Simulation summary

r²SCAN gives Ag2CdHfSe2Te2 (space group No. 42) (remark: without LO-TO splitting) a highest optical phonon frequency at Γ of 224 1/cm.

EAM (force field) predicts that Mo2W5 (space group No. 166) (remark: without LO-TO splitting) has a highest optical phonon frequency at Γ of 243 1/cm.

PET-OMat-S (machine-learned potential) gives Mo3In (space group No. 223) (remark: without LO-TO splitting) a highest optical phonon frequency at Γ of 234 1/cm.

DFT-LDA gives C3BrN (space group No. 11) (remark: doubtful: it relaxed to a cell whose proportions differ from the given one's by over 8%; without LO-TO splitting) a highest optical phonon frequency at Γ of 2295 1/cm.

r2SCAN+D3(BJ)-ATM predicts that RbSrCO3F (space group No. 187) (+1% (10-10) biaxial strain) (remark: without LO-TO splitting) has a highest optical phonon frequency at Γ of 1450 1/cm.

GGA-PBEsol gives Cs2NbO3F (space group I4mm) (on the lattice of Rb2NbO3F) (remark: without LO-TO splitting) a highest optical phonon frequency at Γ of 806 1/cm.

MACE-MPA-0 (machine-learned potential) predicts that MgCuAl4 (space group C2/m) (remark: without LO-TO splitting) has a highest optical phonon frequency at Γ of 301 1/cm.

HSE gives BaPt2Au4 (space group I4/mmm) (remark: without LO-TO splitting) a highest optical phonon frequency at Γ of 154 1/cm.

Experiment gives HgTe (zinc blende, F-43m) a highest zone-centre phonon of 116 cm⁻¹ (film, 1.5 K, resonant Raman scattering). MACE-MPA-0 (machine-learned potential) gives cubic mercuric telluride (space group No. 216) (remark: without LO-TO splitting) a highest optical phonon frequency at Γ of 96 1/cm.

r2SCAN+D3(BJ) gives Hf3Zr2S6Se4 (space group No. 156) (P = 2 GPa) (remark: without LO-TO splitting) a highest optical phonon frequency at Γ of 353 1/cm.

r²SCAN gives InB3P2Sb2 (space group C2) (remark: without LO-TO splitting) a highest optical phonon frequency at Γ of 665 1/cm.

HSE gives Sr2Mg2SiGe (space group No. 99) (under uniaxial strain of -1.5% in the [110] direction) (remark: without LO-TO splitting) a highest optical phonon frequency at Γ of 302 1/cm.